Simulation summary

Formula  Space group  Case  Functional  Remark  Result  experiment
monoclinic TaMo3S5Se3  Pm  Cl dopant on a S site (site 3 of 5), 20% Cl  PBE+D3(BJ)  doubtful: the average over energy may be far from the value at the Fermi level itself, and can even change the other way  density of states within about 0.4 eV of the Fermi level 0.028 states/eV per atom  -
magnesium diiodide  -  Zn dopant on a Mg site in a sheet, 1 in 12  r2SCAN  -  ionization energy 6.77 eV  -
monoclinic SbVSe4  P2/m  -  LDA  doubtful: it includes the strain energy of another functional's geometry  energy of formation -0.40 eV/atom  -
orthorhombic Bi2SnGeO7  Imma  -  PBE  doubtful: the cell and its end members may not have kept one structure  energy of mixing from Bi2Sn2O7 and Bi2Ge2O7 in the Fd-3m structure -0.036 meV/atom  -
Mg3ZnO4  R-3m  (11-20) surface, 6.0 Å film  PBE  -  mean distance to the nearest neighbour 2.009 Å; distance between the film's outermost nuclei 4.506 Å; shortest distance between two atoms 1.982 Å  -
cubic GaB3As4  P-43m  -  r2SCAN  -  calculated band gap 0.70 eV  -
CoPt  -  (110) film, about 11 Å thick, with Si for the outermost Pt  PBE  -  net moment 0.87 μB/atom  -
NiCu4  -  film, in (001) orientation,, about 11 Å thick ({311} on the underlying cubic axes), with Ag for the outermost Cu  PBE  -  work function 4.18 eV  -
monoclinic NaLi2Bi3S6  C2/m  -  PBE  -  mean electronic relative permittivity 9.072; long-wavelength refractive index (mean over directions) 3.012  -
L10 NiCu  P4/mmm  Pt dopant on a Cu site, 1 in 16  PBE  -  substitution energy -0.50 eV  -
monoclinic ordered SnMo0.5W0.5O5  Pm  -  r2SCAN+SOC  -  volume 15.9 Å³/atom  -
cobalt metal  -  film, in (001) orientation,, about 14 Å thick  PBEsol  -  lattice constant a 2.454 Å; mean distance to the nearest neighbour 2.421 Å; height between the outermost atoms 12.00 Å  -
RuGe  Pm-3m  (110) surface, 4.3 Å film  PBE  -  work function 4.61 eV  -
monoclinic ordered In0.4Ga0.4Al0.2Sb0.6As0.4  Cm  -  MACE-MPA-0 (machine-learned potential)  -  shear modulus (Hill average) 22.81 GPa; Young's modulus (Hill average) 59.02 GPa; highest zone-centre vibration of the computed cell 316.6 cm⁻¹; energy of mixing from In2Ga2AlSb5 and In2Ga2AlAs5 in the Cm structure 15.88 meV/atom; Poisson's ratio (Hill average) 0.294; Vickers hardness (empirical estimate) 3.444 GPa  -
orthorhombic RhIr3O8  Cmmm  neutral antisite Rh on the Ir sublattice (site 2 of 2), 24-atom cell  PBEsol  -  density of states within about 0.4 eV of the Fermi level 0.473 states/eV per atom  -
tetragonal AuNiSn  I4/mmm  (0 0 1) surface plane, 12.5 Å film  r2SCAN  -  density of states within about 0.2 eV of the Fermi level 0.668 states/eV per atom  -
hexagonal TaMoC2  P-6m2  (11-20) surface plane, 5.9 Å film  r2SCAN  -  density of states within about 0.2 eV of the Fermi level 0.669 states/eV per atom  -
orthorhombic FeCoB  Pbcm  -  MACE-MPA-0 (machine-learned potential)  -  energy of formation -0.30 eV/atom  -
bcc elemental iron  Im-3m  (1 1 1) surface plane, 8.9 Å film  PBEsol  -  surface energy 3.20 J/m2  Fe (δ, Im-3m): mean surface energy 1.91 J/m² (at melting point, in argon, zero creep)
orthorhombic Ti2Pd3  Cmcm  -  PBEsol  -  volume 15.0 Å³/atom  volume 15.33 Å³/atom (diffraction)
rhombohedral TiNbC2  R-3m  -  PBEsol  -  lattice constant a 3.095 Å; lattice constant c 15.12 Å; density 6.542 g/cm³; mean distance to the nearest neighbour 2.178 Å; shortest distance between two atoms 2.169 Å  -
tetragonal ordered Mg0.5Cd0.25Zn0.25O  P4mm  (1 1 0) surface plane, 6.6 Å film  MACE-MPA-0 (machine-learned potential)  -  surface energy 0.59 J/m2  -
tetragonal YSc2InN4  I-4m2  neutral Y vacancy, 32-atom cell, from the pure elements  PET-OMat-S (machine-learned potential)  -  defect formation energy 8.54 eV  -
rhombohedral ordered PbSnSTe0.25Se0.75  R3m  -  PBE  -  energy of formation -0.52 eV/atom  -